DFT results

At the DFT-PBEsol level, Pb7Nb10 (P-31m) shows a DOS near EF (about ±0.4 eV) of 0.662 states/eV per atom, a VRH shear modulus G of 45.75 GPa, a VRH Young's modulus of 121.3 GPa, a C11 of 191.1 GPa, a C12 of 107.9 GPa and a C13 of 85.65 GPa.

At the DFT-PBEsol level, kyanite (Al2SiO5) (-3.6% biaxial strain in the (100) plane, other dimensions held) shows a hole effective mass (harmonic mean over directions) of 1.957 m_0, an E_strained − E_unstrained of 37.80 meV/atom and a mean in-plane stress σ∥ (positive = tensile) of -18.95 GPa.

According to rVV10, C6H6N4O2 (P-1) (+1.5% biaxial strain in the (001) plane) (remark: doubtful) has a hole effective mass (harmonic mean over directions) of 4.305 m_0.

According to DFT-PBEsol, Ag3Cl5 (C2/m) (+2% uniaxial strain along [010]) has a volume per atom of 24 Å^3/atom.

At the HSE06+D3 level, monoclinic benzene (C6H6) (P21/c) (at 0.5 GPa) shows a minimum optical phonon frequency ω_min at the Γ point (imaginary modes negative) of 51.93 cm-1.

At the MACE-MPA-0 (machine-learned potential) level, HfNb2Pb3O9 (P-3m1) shows a C44 of 64.68 GPa, a Poisson's ratio (Hill) of 0.352, a longitudinal wave velocity of the polycrystalline aggregate of 5.038 km/s, a polycrystalline transverse sound velocity of 2.404 km/s and a Debye temperature (elastic) of 333.2 K.

According to hybrid DFT (HSE06), Ga2In2BAs5 (Cm) has a volume per atom of 23 Å^3/atom.

According to DFT (LDA), Fe3Al2Ge (P-3m1) has a polycrystalline transverse sound velocity of 4.115 km/s and a Debye temperature (elastic) of 611.4 K.

According to MACE-MPA-0 (machine-learned potential), AgCa2Ge2 (C2/m) has a formation energy per atom of -0.6 eV/atom.

According to DFT (r2SCAN), CuAg6Bi2 (P-62m) (remark: doubtful: the k-mesh, or the interpolation on it, may be too coarse) has a DOS near EF (about ±0.2 eV) of 0.258 states/eV per atom.

At the PET-MAD-S 1.6+D3(BJ) (machine-learned potential) level, C4H8N2O4 (C2/m) (+3.6% shear strain between [100] and [010]) shows an E_strained − E_unstrained of 0.452 meV/atom and a shearing stress (τ) of 0.429 GPa.

According to MS-B86bl, AlNiCoNb (P-43m) has a spin polarization ratio near the Fermi energy of -24.85 % and a highest spin magnetic moment among all atomic sites of 1.324 Bohr magnetons.

At the PET-MAD-S 1.6 (machine-learned potential) level, Ga2Au2ZrMg2 (R-3m) shows a C44 of 53.28 GPa, a Poisson's ratio (Hill) of 0.288, a longitudinal wave velocity of the polycrystalline aggregate of 4.333 km/s, a polycrystalline transverse sound velocity of 2.364 km/s and a Debye temperature (elastic) of 296.2 K.

According to DFT (r2SCAN), ZnPb3STe3 (R3m) has a strong optical absorption onset E_onset at 10 μm⁻¹ of 1.922 eV, a R at 589 nm of 33.25 %, an index of refraction n for 589 nm light of 3.529, an Im(ñ) at 589 nm of 0.798, an index of refraction n for 193 nm light of 1.106 and an Im(ñ) at 193 nm of 1.867.

At the DFT (LDA) level, WSe2 (P-6m2) (at 2 GPa) (remark: doubtful) shows a hole effective mass (harmonic mean over directions) of 1.120 m_0. Experimentally, WSe2 (monolayer, P63/mmc) has a hole mass of 0.45 m_e (monolayer, temperature dependence of Shubnikov-de Haas oscillation amplitude).

At the DFT-PBEsol level, AlIn4PAs4 (Imm2) shows a K0 of 61 GPa.

According to DFT-PBEsol, Hg3CdSTe3 (Amm2) (-1% biaxial strain in the (001) plane) has an E_strained − E_unstrained of 0.854 meV/atom and a mean in-plane stress σ∥ (positive = tensile) of -0.405 GPa.

At the DFT (r2SCAN) level, delta-AuSn shows a DOS near EF (about ±0.2 eV) of 0.310 states/eV per atom, a ⟨vF⟩ of 11.89 10⁵ m/s, a VRH shear modulus G of 23.02 GPa, a VRH Young's modulus of 63.48 GPa, a C11 of 110.2 GPa and a C12 of 79.89 GPa. Experimentally, AuSn (P63/mmc) has a Young's modulus of 87 GPa (δ, bulk specimen, nanoindentation).

According to DFT (r2SCAN), In12NiCo (I4/mmm) has a volume per atom of 23 Å^3/atom.

According to MACE-MPA-0 (machine-learned potential), BiCd2Ag3O6 (C2/m) has a formation energy per atom of -0.8 eV/atom.

According to rev-vdW-DF2, ordered Ge0.75Si0.25C (P-6m2) has a calculated energy band gap of 1.4 eV.

According to CHGNet 0.3.0 (machine-learned potential), Ni3CoCaO8 (R-3m) has a volume per atom of 12 Å^3/atom.

According to DFT (r2SCAN), cubic SnCsCl3 (Pm-3m) has a volumetric mass density of 3.453 g cm⁻³, an average distance from each atom to its closest neighbor of 3.012 angstrom, a cell parameter a of 5.563 angstrom and a mean Sn-site bond distance (CN = 6) of 2.782 angstrom. Measurements on it find a = 5.589 Å (powder XRD). Measurements on SnCsCl3 (monoclinic, P21/c) find a density of 3.46 g/cm³ (single crystal, X-ray density).

At the DFT-PBEsol level, HgZn2CdS4 (I-4) (on the lattice of CdZn2HgSe4) shows a hole effective mass (harmonic mean over directions) of 0.201 m_0.